Calculated properties

optB88-vdW+U predicts that WIrO5 (I4mm) (remark: doubtful: a missing or small moment may come from starting with too little spin, or none) has an electronic DOS in a window of about ±0.2 eV centered on the Fermi energy of 1.107 states/eV per atom and a maximum local spin moment of 0.000 Bohr magnetons.

r2SCAN+rVV10 predicts that ordered Al0.5In1.5O3 (R3) has a V/N of 11.4 Å^3/atom.

MACE-MPA-0 (machine-learned potential) gives Pt8Mo2WCr (I4/mmm) a V/N of 15.3 Å^3/atom.

r2SCAN gives Cd2GaZr (I4/mmm) (with the lattice vectors of ZrGaTl2) an electronic DOS in a window of about ±0.2 eV centered on the Fermi energy of 0.844 states/eV per atom and an average vF of 4.212 10⁵ m/s.

WC predicts that ordered Na0.5Li0.5AuF4 (C2/m) (+3.6% (001) biaxial strain) has a ΔE vs. the undeformed cell of 8.108 meV/atom and an average in-plane stress (tensile positive) of 2.419 GPa.

HSE06 predicts that NbW (Cmme) has a calculated bandgap energy of 0.00 eV.

PBEsol predicts that ordered Ge0.125Si0.875 (R3m) has a calculated bandgap energy of 0.42 eV.

v2-sregTM gives Y2C3N6 (C2/m) (remark: doubtful) a hole eff. mass (directional harmonic avg.) of 1.533 mₑ.

r2SCAN+D4 gives TlLiRb2Cl6 (Fm-3m) a V/N of 26.9 Å^3/atom.

PET-MAD-S 1.6 (machine-learned potential) gives InPt2TiSr (I-4m2) a bulk modulus B of 95 GPa.

PET-MAD-S 1.6 (machine-learned potential) gives Be4ZnSSe4 (I-4m2) a bulk modulus B of 77 GPa.

r2SCAN predicts that Cd2BeO3 (Imm2) (remark: doubtful) has a hole eff. mass (directional harmonic avg.) of 0.531 mₑ.

HSE06 predicts that PdKNaH2 (I4mm) has a calculated bandgap energy of 0.65 eV.

vdW-DF3-opt1 gives ZnIn2Se4 (P-42m) (+1% biaxial strain in the (001) plane) a V/N of 26.8 Å^3/atom. Measurements on unstrained ZnIn2Se4 (I-4) find a volume of 26.60 Å³/atom (diffraction).

vdW-DF-cx predicts that PbSrBa2S4 (P2/m) has a V/N of 29.5 Å^3/atom.

PBEsol predicts that Au3Sc2Ca (P4/mmm) has a bulk modulus B of 91 GPa.